First-principles data

Formula & Space group & Case & experiment & Theory & Result \\
\hline
kyanite (Al2SiO5) & P-1 & - & a = 7.12, b = 7.848, c = 5.574 Å (single crystal, single-crystal X-ray diffraction, on the paper's own axes), density 3.6 g/cm³ (kyanite) & PBE & unit-cell parameter a 5.636 Å; lattice parameter b 7.205 Å; cell length c 7.935 Å; calculated density 3.547 g/cm3; mean nearest-neighbor separation 1.733 Å; minimum distance from O to its nearest neighbors 1.637 Å \\
tetragonal CrTiN$_2$ & P4/mmm, #123 & - & - & PBEsol & unit-cell parameter a 2.940 Å; cell length c 4.133 Å; calculated density 5.943 g/cm3; mean nearest-neighbor separation 2.067 Å; minimum distance from N to its nearest neighbors 2.067 Å; longest center-to-vertex distance in the N coordination polyhedron 2.079 Å \\
rhombohedral ordered Zr$_{0.5}$Ti$_{0.5}$S$_2$ & R$\bar{3}$m, #166 & - & - & r²SCAN & unit-cell parameter a 4.650 Å; cell length c 17.37 Å; calculated density 4.095 g/cm3; mean nearest-neighbor separation 2.497 Å \\
orthorhombic Zn$_6$AuNi$_5$ & Pmmm, #47 & - & - & PBEsol & unit-cell parameter a 3.383 Å; lattice parameter b 5.351 Å; cell length c 8.031 Å; calculated density 10.08 g/cm3; mean nearest-neighbor separation 2.509 Å; minimum distance from Zn to its nearest neighbors 2.478 Å \\
trigonal Al$_2$InN$_3$ & P3m1, #156 & (0001)-plane biaxial strain: -1.5% & - & PBEsol & unit-cell parameter a 3.181 Å; cell length c 8.073 Å; calculated density 4.949 g/cm3; mean nearest-neighbor separation 1.915 Å; minimum distance from In to its nearest neighbors 2.071 Å; longest center-to-vertex distance in the In coordination polyhedron 2.165 Å \\
trigonal PtMoCSn & P3m1, #156 & pressurized to 12 GPa & - & PBE & unit-cell parameter a 3.076 Å; cell length c 15.37 Å; calculated density 11.12 g/cm3; mean nearest-neighbor separation 2.215 Å; mean distance between the Mo site and its first-shell neighbors 1.987 Å \\
tetragonal Sn$_4$Ag$_4$LaGd & P4mm, #99 & (110)-plane biaxial strain: +2% & - & PBEsol & unit-cell parameter a 4.471 Å; cell length c 12.00 Å; calculated density 8.333 g/cm3; mean nearest-neighbor separation 2.838 Å; minimum distance from Ag to its nearest neighbors 2.628 Å; longest center-to-vertex distance in the Ag coordination polyhedron 2.834 Å \\
trigonal ordered Cd$_{0.25}$Mg$_{0.75}$S$_{0.625}$Se$_{0.375}$ & P3m1, #156 & (0001)-plane biaxial strain: +1.5% & - & PBEsol & unit-cell parameter a 4.170 Å; cell length c 26.30 Å; calculated density 3.220 g/cm3; mean nearest-neighbor separation 2.490 Å; minimum distance from S to its nearest neighbors 2.440 Å; longest center-to-vertex distance in the S coordination polyhedron 2.536 Å \\
triclinic CoFeLa$_2$O$_6$ & P$\bar{1}$, #2 & +3% [100] uniaxial strain & - & PBEsol & unit-cell parameter a 5.538 Å; lattice parameter b 5.391 Å; cell length c 5.409 Å; calculated density 7.177 g/cm3; mean nearest-neighbor separation 2.009 Å; minimum distance from O to its nearest neighbors 1.894 Å \\
orthorhombic Al$_4$TaTi & Imma, #74 & +3% [010] uniaxial strain & - & PBEsol & unit-cell parameter a 3.897 Å; lattice parameter b 4.051 Å; cell length c 24.17 Å; calculated density 5.862 g/cm3; mean nearest-neighbor separation 2.713 Å; minimum distance from Al to its nearest neighbors 2.681 Å \\
orthorhombic AgYSTe & Pmm2, #25 & (001)-plane biaxial strain: +2% & - & r²SCAN & unit-cell parameter a 4.514 Å; lattice parameter b 5.259 Å; cell length c 4.456 Å; calculated density 5.594 g/cm3; mean nearest-neighbor separation 2.686 Å; minimum distance from Ag to its nearest neighbors 2.574 Å \\
HfTaO4 & R-3m & -1% uniaxial strain along [0001] & - & PBE & unit-cell parameter a 3.562 Å; cell length c 17.47 Å; calculated density 10.99 g/cm3; mean nearest-neighbor separation 2.173 Å; minimum distance from Ta to its nearest neighbors 2.165 Å; longest center-to-vertex distance in the Ta coordination polyhedron 2.176 Å \\
trigonal InNi$_3$Mg$_8$ & P$\bar{3}$c1, #165 & - & - & PBE & unit-cell parameter a 7.765 Å; cell length c 8.427 Å \\
YLuSi2O7 & C2 & at 1.5 GPa & - & PBEsol & unit-cell parameter a 6.789 Å; lattice parameter b 8.848 Å; cell length c 4.721 Å; calculated density 5.168 g/cm3; mean nearest-neighbor separation 1.738 Å; minimum distance from O to its nearest neighbors 1.629 Å \\
tetragonal TiSrO$_3$ & P4mm, #99 & - & TiSrO3 (Pm-3m): density 5.1 g/cm³ (synthetic, specific gravity) & r²SCAN & unit-cell parameter a 3.904 Å; cell length c 3.922 Å; calculated density 5.098 g/cm3; mean nearest-neighbor separation 2.079 Å \\
tetragonal ordered In$_{0.75}$Ga$_{0.25}$Te & I422, #97 & (110)-plane biaxial strain: +1.5% & - & r²SCAN & unit-cell parameter a 8.495 Å; cell length c 7.294 Å; calculated density 5.834 g/cm3; mean nearest-neighbor separation 3.024 Å; minimum distance from Te to its nearest neighbors 2.834 Å; longest center-to-vertex distance in the Te coordination polyhedron 2.842 Å \\
orthorhombic MoW$_2$NbSe$_8$ & Pmm2, #25 & -3.6% [001] uniaxial strain & - & PBE+D3(BJ) & unit-cell parameter a 3.344 Å; lattice parameter b 12.68 Å; cell length c 5.535 Å; calculated density 8.404 g/cm3; mean nearest-neighbor separation 2.519 Å; minimum distance from W to its nearest neighbors 2.509 Å \\
monoclinic Ga$_2$In$_4$As$_3$Sb$_3$ & C2, #5 & +2.4% [001] uniaxial strain & - & r²SCAN & unit-cell parameter a 18.32 Å; lattice parameter b 6.168 Å; cell length c 6.332 Å; calculated density 5.516 g/cm3; mean nearest-neighbor separation 2.596 Å; minimum distance from Ga to its nearest neighbors 2.498 Å \\
monoclinic ordered In$_{0.25}$Ga$_{0.75}$N & Cm, #8 & (100)-plane biaxial strain: -1.5% & - & PBEsol & unit-cell parameter a 12.11 Å; lattice parameter b 3.217 Å; cell length c 5.593 Å; calculated density 6.516 g/cm3; mean nearest-neighbor separation 1.955 Å; minimum distance from Ga to its nearest neighbors 1.910 Å \\
tetragonal Zn$_2$Ni$_5$B$_2$As & P4/mbm, #127 & - & - & PBE & unit-cell parameter a 8.712 Å; cell length c 2.870 Å \\
GaBP2 & P-4m2 & Pmm2 order with 33% unlike pairs & - & PBE & unit-cell parameter a 3.509 Å; cell length c 10.33 Å; calculated density 3.720 g/cm3; mean nearest-neighbor separation 2.149 Å \\
LuGaO3 & C2/m & - & LuGaO3 (phase not stated): density 8.8 g/cm³ & PBEsol & unit-cell parameter a 13.12 Å; lattice parameter b 3.288 Å; cell length c 6.082 Å; calculated density 7.549 g/cm3; mean nearest-neighbor separation 1.909 Å; conventional-cell β 101.1 ° \\
rhombohedral NbNaO$_3$ & R3m, #160 & +1.6% [0001] uniaxial strain & unstrained NbNaO3 (lueshite, Pbcm): density 4.44 g/cm³ & PBEsol & unit-cell parameter a 5.543 Å; cell length c 6.994 Å; calculated density 4.387 g/cm3; mean nearest-neighbor separation 2.000 Å; minimum distance from Na to its nearest neighbors 2.514 Å; longest center-to-vertex distance in the Na coordination polyhedron 2.514 Å \\
tetragonal TaScO$_4$ & P$\bar{4}$m2, #115 & pressurized to 5 GPa & - & PBEsol & unit-cell parameter a 3.465 Å; cell length c 5.083 Å; calculated density 7.888 g/cm3; mean nearest-neighbor separation 2.011 Å; minimum distance from Ta to its nearest neighbors 1.977 Å; longest center-to-vertex distance in the Ta coordination polyhedron 1.977 Å \\
tetragonal ordered BaZr$_{0.5}$Ti$_{0.5}$O$_3$ & P4/mmm, #123 & -1% [110] uniaxial strain & - & PBE & unit-cell parameter a 4.137 Å; cell length c 8.254 Å; calculated density 5.991 g/cm3; mean nearest-neighbor separation 2.197 Å; minimum distance from Ba to its nearest neighbors 2.861 Å; longest center-to-vertex distance in the Ba coordination polyhedron 2.984 Å \\
Mn$_2$Ti Laves phase & - & - & a = 4.831, c = 7.939 Å (MgZn2 type, X-ray diffraction) & PBEsol & unit-cell parameter a 4.672 Å; cell length c 7.720 Å; calculated density 7.179 g/cm3; mean nearest-neighbor separation 2.440 Å \\
orthorhombic AgW$_2$ & Fmmm, #69 & - & - & PBEsol & unit-cell parameter a 3.165 Å; lattice parameter b 4.371 Å; cell length c 13.90 Å; calculated density 16.42 g/cm3; mean nearest-neighbor separation 2.698 Å \\
Si-II & - & +2.4% [110] uniaxial strain & unstrained Si (α): density 2.33 g/cm³ (298 K) & PBEsol & unit-cell parameter a 4.818 Å; cell length c 2.612 Å; calculated density 3.077 g/cm3; mean nearest-neighbor separation 2.496 Å; minimum distance from Si to its nearest neighbors 2.496 Å; longest center-to-vertex distance in the Si coordination polyhedron 2.612 Å \\
hexagonal ordered FeSe$_{0.5}$Te$_{0.5}$ & P$\bar{6}$m2, #187 & -1.5% [1$\bar{1}$00] uniaxial strain & - & PBEsol & unit-cell parameter a 3.841 Å; cell length c 4.953 Å; calculated density 8.267 g/cm3; mean nearest-neighbor separation 2.444 Å; minimum distance from Te to its nearest neighbors 2.574 Å; longest center-to-vertex distance in the Te coordination polyhedron 2.585 Å \\
cubic GaV$_2$O$_4$ & Fd$\bar{3}$m, #227 & - & - & LDA & unit-cell parameter a 8.152 Å; calculated density 5.777 g/cm3; mean nearest-neighbor separation 1.869 Å; minimum distance from O to its nearest neighbors 1.813 Å; longest center-to-vertex distance in the O coordination polyhedron 2.011 Å \\
rhombohedral AlAuI$_4$ & R$\bar{3}$m, #166 & - & - & PBE+D3(BJ) & unit-cell parameter a 4.093 Å; cell length c 38.48 Å; calculated density 6.528 g/cm3; mean nearest-neighbor separation 2.901 Å \\
rhombohedral CuCdO$_2$ & R3m, #160 & - & - & PBE & unit-cell parameter a 3.401 Å; cell length c 16.98 Å; calculated density 6.092 g/cm3; mean nearest-neighbor separation 2.037 Å; longest center-to-vertex distance in the Cu coordination polyhedron 2.026 Å \\